DFT results

Task: estimate the HSE06 result for tetragonal Zn₄MgSSe₄ in I-4m2, No. 119 (fixed CdZn₄SSe₄ cell).
Answer: mean distance to the closest neighbouring atom 2.467 Å and mean bond length between the Mg site and its 4 nearest neighbours 2.570 Å

Task: estimate the rev-vdW-DF2 result for rhombohedral BaFrF₃ in R3c, No. 161.
Answer: calculated band gap 5.26 eV

Task: estimate the r2SCAN result for rhombohedral Ge₃C in R-3m, No. 166.
Answer: ρ_calc 5.438 g/cm³, mean distance to the closest neighbouring atom 2.104 Å, lattice parameter along the a axis 3.648 Å, c-axis length 36.54 Å and mean bond length between the C site and its 4 nearest neighbours 2.042 Å

Task: estimate the mTASK result for Hg3PI3 in Pm.
Answer: electron band mass 0.17 mₑ

Q: What does PET-OMat-S (machine-learned potential) give for rhombohedral ScRbTe₂ in R-3m, No. 166?
A: The incompressibility is 29 GPa.

Q: What does PBEsol give for orthorhombic Y₃ZnN in Pmmm, No. 47 (remark: without LO-TO splitting)?
A: The ω_max(Γ) is 451 cm^-1.

Task: estimate the r²SCAN+D3(BJ) result for monoclinic Cu₂Br₃Cl in Pm, No. 6 (remark: doubtful).
Answer: atomic volume 24.4 A^3/atom

Task: estimate the HSE06 result for tetragonal ZnPt₂Sc in I4/mmm, No. 139 (uniaxial strain ε = -2.25% along [100]).
Answer: lowest ω_opt(Γ) (< 0 if imaginary) 102.6 cm^-1

Task: estimate the PBEsol result for Ga2Al2N3As in Cmm2.
Answer: atomic volume 13.4 A^3/atom

Q: What does r²SCAN+D3(BJ) give for Bi3SbSe6 in Pm?
A: The electron band mass is 0.15 mₑ.

Task: estimate the HSE06 result for tetragonal MnHg₂MgTe₄ in P-4m2, No. 115 (remark: not the ground state).
Answer: atomic volume 34.2 A^3/atom

Task: estimate the AM05 result for rhombohedral Li₂CsAs in R-3m, No. 166.
Answer: electron band mass 0.21 mₑ

Task: estimate the r²SCANh result for delafossite AlAgO₂ in R-3m, No. 166 (sheared by +3% between the [0001] and [11-20] axes).
Answer: calculated band gap 2.62 eV
Experimentally, unstrained AlAgO2 (3-layer polytype, R-3m) has a band gap of 3.2 eV (powder, diffuse reflectance).

Q: What does MS-PBEl give for K2Li2SeTe in P4mm?
A: The E_form is -1.18 eV atom⁻¹.

Task: estimate the MS1 result for rhombohedral ZrSc₂CaO₆ in R-3, No. 148.
Answer: atomic volume 14.4 A^3/atom

Task: estimate the SCAN result for rhombohedral Al₂PAs in R3m, No. 160 ((0001)-plane biaxial strain: +2.25%).
Answer: atomic volume 22.4 A^3/atom

Q: What does LDA give for trigonal PtZr₃S₃Se₅ in P3m1, No. 156 (remark: doubtful: it includes the strain energy of another functional's geometry)?
A: The E_form is -1.27 eV atom⁻¹.

Q: What does r²SCAN+SOC give for cubic AlPdAgZr in F-43m, No. 216?
A: The density of states within about 0.2 eV of the Fermi energy is 0.385 states/eV per atom and the average vF is 4.940 10⁵ m/s.

Q: What does PBEsol give for hexagonal Al₂PtHf₆ in P-62m, No. 189?
A: The atomic volume is 19.7 A^3/atom.

Task: estimate the HSE06 result for In3N2As in P3m1.
Answer: lowest ω_opt(Γ) (< 0 if imaginary) 44.92 cm^-1

Task: estimate the PET-OMAD-S (machine-learned potential) result for orthorhombic Al₄NAs₃ in Amm2, No. 38.
Answer: lowest ω_opt(Γ) (< 0 if imaginary) 48.18 cm^-1

Task: estimate the PBEsol result for orthorhombic NiPt₂Mg in Cmmm, No. 65.
Answer: incompressibility 189 GPa

Q: What does PBEsol give for rhombohedral Sn₅SeTe₄ in R-3m, No. 166?
A: The E_form is -0.32 eV atom⁻¹.

Task: estimate the PBEsol result for orthorhombic ZrHfN₂ in Pmma, No. 51.
Answer: lowest ω_opt(Γ) (< 0 if imaginary) 131.4 cm^-1, λe-ph 0.352 and electronic MFP λe (T = 300 K) 10.00 nm